First-principles data

Within PBE, the (11-20) facet of TiSiC2 (space group P3m1) (d_slab = 9.7 Å) is found to have an electron affinity (EA) of 3.27 eV.

Within PBE, a (100) film of HfO2 (about 10 Å thick, with Se for the outermost O) is found to have an electron affinity (EA) of 4.75 eV.

Within PBE, a sheet of ZrNBr is found to have an electron affinity (EA) of 4.48 eV.

Within r2SCAN+rVV10, a nanosheet of SnPtS4 (space group C2/m) (number of layers: 2) is found to have an electron affinity (EA) of 5.12 eV.

Within PBE, the (110) facet of GaSb-I (d_slab = 13.0 Å) is found to have an electron affinity (EA) of 3.82 eV. In the lab, it shows an electron affinity of 4.06 eV (single crystal, (110) face, photoelectric threshold minus gap).

Within PBE, the (110) surface of zinc-blende ZnS (space group F-43m) (15.4 Å film) is found to have an electron affinity (EA) of 3.85 eV. As measured, it has an electron affinity of 3.8 eV ((110) face, photoemission ionisation energy minus band gap).

The (110) facet of SnS (space group Pnma) (d_slab = 7.5 Å) was studied in LDA, where its electron affinity (EA) equals 4.38 eV. Measurements on SnS (Pnma) find an electron affinity of 3.65 eV (single crystal, 300 K, XPS and IPES).

Within LDA, the (100) facet of t-ZrO2 (d_slab = 8.9 Å) is found to have an electron affinity (EA) of 2.37 eV. In the lab, ZrO2 (phase not stated) shows an electron affinity of 2.5 eV.

Within PBE+D3, the (110) facet of zinc-blende InP (d_slab = 8.4 Å) is found to have an electron affinity (EA) of 4.03 eV. Experiment gives it an electron affinity of 4.4 eV ((110) face, derived from the photoelectric threshold).

A neutral Se-on-Ge antisite defect (Se_{Ge}) in a sheet of GeSb2Se4 (simulation box of 28 atoms) was studied in vdW-DF-C09 (remark: doubtful), where its electron affinity (EA) equals 4.70 eV.

Within rSCAN, a sheet of SnGe3S4 (remark: doubtful: it relaxed to a cell whose proportions differ from the given one's by over 8%) is found to have an electron affinity (EA) of 3.50 eV.

The (111) facet of Ca2OsH6 (space group Fm-3m) (d_slab = 4.1 Å) was studied in PBE0@PBE, where its electron affinity (EA) equals 0.62 eV.

Within PBE, a nanosheet of ordered W0.5Mo0.5Se1.5Te0.5 (remark: doubtful) is found to have an electron affinity (EA) of 3.99 eV.

The (100) facet of In2AlP3 (space group I-4m2) (d_slab = 4.1 Å) was studied in PBEsol, where its electron affinity (EA) equals 3.77 eV.

Within PW91, the (100) facet of In3Cu5O4 (space group P2) (d_slab = 4.5 Å) is found to have an electron affinity (EA) of 3.87 eV.

Within PBE, the (110) facet of ordered Sc0.5Al0.5N (space group P4/mmm) (d_slab = 6.4 Å) is found to have an electron affinity (EA) of 2.15 eV.

The (11-20) facet of ordered CdS0.4Se0.2Te0.4 (space group R3m) (d_slab = 8.7 Å) was studied in LAK, where its electron affinity (EA) equals 3.88 eV.

A nanosheet of BiSbTe3 was studied in PBE+rVV10L, where its electron affinity (EA) equals 4.31 eV.

Within PBEsol, the (11-20) facet of MgS2 (space group R-3m) (d_slab = 7.9 Å) is found to have an electron affinity (EA) of 4.10 eV.

The (100) facet of Nb2O5 (space group Pmmn) (d_slab = 9.5 Å) was studied in RPBE, where its electron affinity (EA) equals 4.08 eV. Measurements on Nb2O5 (phase not stated) find an electron affinity of 4.25 eV (from conduction band minimum versus vacuum).

The (010) facet of ordered Sn0.5Ge0.5O2 (space group P21212) (d_slab = 7.7 Å) was studied in PBE+D3(BJ), where its electron affinity (EA) equals 6.03 eV.

The (001) facet of pyrite-type RuS2 (space group Pa-3) (d_slab = 8.4 Å) was studied in r2SCAN, where its electron affinity (EA) equals 4.05 eV.

The (100) facet of BTaO4 (space group I41/amd) (d_slab = 9.3 Å) was studied in r2SCAN, where its electron affinity (EA) equals 4.14 eV.

A nanosheet of BiSbTeSe2 was studied in HSE06@PBE (remark: doubtful), where its electron affinity (EA) equals 4.80 eV.